Calculated properties

Task: estimate the WC result for beta-cristobalite silicon dioxide (No. 122) (+4.5% equibiaxial strain in (100)).
Answer: calculated direct gap Eg,dir 5.374 eV
As measured, unstrained SiO2 (P42/mnm) has an optical gap of 8.75 eV (single crystal, 290 K, optical absorption threshold).